Simulation summary

With vdW-DF2, we obtain for BiSc$_{3}$SeTe$_{5}$ (space group Cm) ((100)-plane biaxial strain: -2%) a volume of 33.1 Å³ per atom. Calculations on VLiF$_{6}$ (space group C2/m) (under uniaxial strain of -1.2% in the [001] direction) with r²SCAN+D3(BJ) yield a volume of 12.2 Å³ per atom. With vdW-DF2, we obtain for ZnPd$_{5}$ (space group C2/m) a volume of 16.7 Å³ per atom. Experimentally, AgNaF4 (I4/mcm) has a volume of 13.50 Å³/atom (diffraction). With r2SCAN, we obtain for AgNaF$_{4}$ (space group I4/mcm) a volume of 13.2 Å³ per atom. Calculations on CdAg$_{2}$SiSe$_{3}$Te (space group Cm) ((100)-plane biaxial strain: -3%) with PBEsol yield a volume of 25.4 Å³ per atom. With r²SCAN+rVV10, we obtain for MoNiO$_{3}$ (space group R$\bar{3}$) ((0001)-plane biaxial strain: -2%) a volume of 9.9 Å³ per atom. With PET-OMAD-S (machine-learned potential), we obtain for Ti$_{3}$Te (space group Pm$\bar{3}$m) a volume of 17.0 Å³ per atom. With r2SCAN, we obtain for ordered InP$_{0.2}$Sb$_{0.8}$ (space group I$\bar{4}$) a volume of 33.1 Å³ per atom. With PBEsol, we obtain for CdZn$_{2}$Ge$_{3}$As$_{6}$ (space group C2) a volume of 23.2 Å³ per atom. In the lab, TaLiO3 (R3c) shows a volume of 10.56 Å³/atom (diffraction). Calculations on TaLiO$_{3}$ (space group C2/m) with r2SCAN yield a volume of 12.0 Å³ per atom. Calculations on Mn$_{2}$TiCrTa$_{2}$ (space group C2/m) with r2SCAN (remark: doubtful) yield a volume of 14.7 Å³ per atom. Calculations on Pt2GeO6 (space group C2/m) with LDA+U yield a volume of 10.9 Å³ per atom. Calculations on K2TlAsCl6 (space group R3) (-0.8% biaxial strain in the (11-20) plane) with PBEsol yield a volume of 30.4 Å³ per atom. With rev-vdW-DF2, we obtain for Cd$_{2}$PbSe$_{2}$S (space group Cm) a volume of 31.4 Å³ per atom. Calculations on Ge$_{5}$Si$_{2}$C (space group P3m1) with LDA yield a volume of 18.9 Å³ per atom. Calculations on Ta2NbTi3C3 (space group P3m1) with r²SCAN+D3(BJ)-ATM yield a volume of 13.3 Å³ per atom. With SOGGA, we obtain for AlIn$_{3}$N$_{3}$P (space group P3m1) a volume of 16.1 Å³ per atom. Calculations on AgPS (space group Pnma) (at 4.5 GPa) with SevenNet-0 (machine-learned potential) yield a volume of 19.5 Å³ per atom. With PBEsol, we obtain for FeScO$_{3}$ (space group Amm2) (remark: not the ground state) a volume of 12.3 Å³ per atom. With PBEsol, we obtain for ordered Ga$_{0.5}$Al$_{0.5}$N (space group R3m) (under uniaxial strain of -0.5% in the [11$\bar{2}$0] direction) a volume of 10.9 Å³ per atom. With HISS, we obtain for CuHg2InTe4 (space group Cm) a volume of 32.3 Å³ per atom. With EAM (force field), we obtain for PtW (space group Pmma) a volume of 16.8 Å³ per atom. With AM05, we obtain for Ba2AgCuAs2 (space group P-6m2) a volume of 25.8 Å³ per atom. With r²SCAN+D3(BJ), we obtain for TiWSe$_{3}$Te (space group P3m1) ((0001)-plane biaxial strain: -4.5%) a volume of 20.9 Å³ per atom.